{"formula": "TiAl2(001) surface", "sg": "#63", "case": "d_slab = 9.4 Å", "xc": "DFT-r2SCAN", "density of states within about 0.2 eV of the Fermi level [states/eV per atom]": 0.685}
{"formula": "L11 CoPt", "sg": "R-3m", "case": "(11-20) surface, 5.3 Å film", "xc": "DFT-PBEsol", "density of states within about 0.2 eV of the Fermi level [states/eV per atom]": 1.288, "spin polarisation near the Fermi level [%]": -71.37, "largest spin moment on one atom [μB]": 1.999}
{"formula": "Ge3Si2C(100) surface", "sg": "#44", "case": "d_slab = 7.2 Å", "xc": "DFT-PBE", "density of states within about 0.2 eV of the Fermi level [states/eV per atom]": 0.201}
{"formula": "Be3Ni", "sg": "#139", "xc": "DFT-r2SCAN", "density of states within about 0.2 eV of the Fermi level [states/eV per atom]": 0.231, "mean Fermi velocity [10⁵ m/s]": 7.215}
{"formula": "MnFeP2S6", "sg": "C2", "case": "sheet, 1 layer", "xc": "rev-vdW-DF2", "density of states within about 0.2 eV of the Fermi level [states/eV per atom]": 0.780, "spin polarisation near the Fermi level [%]": -0.86, "largest spin moment on one atom [μB]": 3.961}
{"formula": "WTa", "sg": "#65", "xc": "DFT-PBEsol", "density of states within about 0.2 eV of the Fermi level [states/eV per atom]": 0.714, "mean Fermi velocity [10⁵ m/s]": 6.664}
{"formula": "ScAg2", "sg": "#139", "xc": "DFT-r2SCAN", "density of states within about 0.2 eV of the Fermi level [states/eV per atom]": 0.383, "mean Fermi velocity [10⁵ m/s]": 5.389}
{"formula": "Hf3S3Te2Se", "sg": "#157", "xc": "PBE+D3(BJ)", "remark": "doubtful", "density of states within about 0.2 eV of the Fermi level [states/eV per atom]": 0.098}
{"formula": "Heusler-type Mn3Si", "xc": "LDA (VWN)", "density of states within about 0.2 eV of the Fermi level [states/eV per atom]": 1.674, "mean Fermi velocity [10⁵ m/s]": 1.654, "largest spin moment on one atom [μB]": 0.000, "measured": "ordered moment = 1.72 μB (for Mn, the larger of two Mn sites' moments, at a low temperature, by neutron diffraction, on a single crystal)"}
{"formula": "InGaNSb", "sg": "#156", "xc": "DFT (LDA)", "density of states within about 0.2 eV of the Fermi level [states/eV per atom]": 0.206}
{"formula": "TiTaSi4(110) surface", "sg": "#22", "case": "d_slab = 8.3 Å", "xc": "DFT-PBE", "density of states within about 0.2 eV of the Fermi level [states/eV per atom]": 0.568}
{"formula": "ordered RuP0.5Sb0.5(010) surface", "sg": "#31", "case": "d_slab = 6.5 Å", "xc": "DFT-PBE", "density of states within about 0.2 eV of the Fermi level [states/eV per atom]": 0.830}
{"formula": "Ga3AsBi2(010) surface", "sg": "#44", "case": "d_slab = 6.5 Å", "xc": "DFT-PBEsol", "remark": "doubtful", "density of states within about 0.2 eV of the Fermi level [states/eV per atom]": 0.133}
{"formula": "MgZr2TiBi2(100) surface", "sg": "#71", "case": "d_slab = 6.3 Å", "xc": "DFT-PBE", "remark": "doubtful: the cell's symmetry or starting geometry may have kept it from a lower structure", "density of states within about 0.2 eV of the Fermi level [states/eV per atom]": 1.010}
{"formula": "Mg2Zn", "sg": "C2/c", "case": "(001) surface, 5.0 Å film", "xc": "DFT (LDA)", "density of states within about 0.2 eV of the Fermi level [states/eV per atom]": 0.465}
{"formula": "Ni2GaSb(100) surface", "sg": "#31", "case": "d_slab = 7.3 Å", "xc": "DFT-PBEsol", "density of states within about 0.2 eV of the Fermi level [states/eV per atom]": 0.747}
{"formula": "WNbSi4", "case": "thin (001)-oriented layer, thickness ≈ 12 Å, Ge substituted for the outermost Si", "xc": "DFT-PBEsol", "density of states within about 0.2 eV of the Fermi level [states/eV per atom]": 0.490}
{"formula": "CoCuSi2", "case": "thin (010)-oriented layer, ≈11-Å-thick layer with the outermost Cu substituted by Li, indices in the ordered crystal's lattice basis", "xc": "DFT-PBEsol", "density of states within about 0.2 eV of the Fermi level [states/eV per atom]": 0.408}
{"formula": "LaScH4(11-20) surface", "sg": "#166", "case": "d_slab = 7.3 Å", "xc": "PW91", "density of states within about 0.2 eV of the Fermi level [states/eV per atom]": 0.335}
{"formula": "AuGaS2", "sg": "#160", "case": "free-standing 2D crystal, 2-layer stack", "xc": "PBE+D3(BJ)", "density of states within about 0.2 eV of the Fermi level [states/eV per atom]": 0.238}
{"formula": "Hf2NbN3", "sg": "Immm", "case": "(001) surface, 9.5 Å film", "xc": "DFT-PBEsol", "density of states within about 0.2 eV of the Fermi level [states/eV per atom]": 0.514}
{"formula": "LaHg2", "sg": "P6/mmm", "case": "(11-20) surface, 7.5 Å film", "xc": "revPBE", "density of states within about 0.2 eV of the Fermi level [states/eV per atom]": 0.920}
{"formula": "ScVAl2(110) surface", "sg": "#47", "case": "d_slab = 9.1 Å", "xc": "RPBE", "density of states within about 0.2 eV of the Fermi level [states/eV per atom]": 1.198}
{"formula": "LiAlPI", "sg": "R3m", "xc": "DFT (LDA)", "remark": "doubtful", "density of states within about 0.2 eV of the Fermi level [states/eV per atom]": 0.154}